Ba4N2BrI in R-3m
functional: DFT-PBEsol
cell volume per atom: 29.3 Å3/atom

Na2MnSnI6 in R3
functional: DFT-r2SCAN
cell volume per atom: 37.4 Å3/atom

PdGe in P4/nmm
functional: DFT-r2SCAN
cell volume per atom: 15.7 Å3/atom
lab value: PdGe (Pnma): volume 15.75 Å³/atom (diffraction)

TaRuAs in F-43m
functional: PET-MAD-S 1.6+D3(BJ) (machine-learned potential)
cell volume per atom: 17.2 Å3/atom

Zr4AgGa in I422, uniaxial strain ε = -2.4% along [100]
functional: HISS
cell volume per atom: 20.8 Å3/atom

Ca3AgGa2 in P4/mmm
functional: GAM
cell volume per atom: 26.5 Å3/atom

GaAl2As3 in P63mc
functional: r2SCAN0
cell volume per atom: 22.4 Å3/atom

HP3-SiS2, ε_biax = +0.8% in the (100) plane
functional: DFT-r2SCAN
cell volume per atom: 22.5 Å3/atom
lab value: unstrained SiS2 (I-42d): volume 21.34 Å³/atom (diffraction)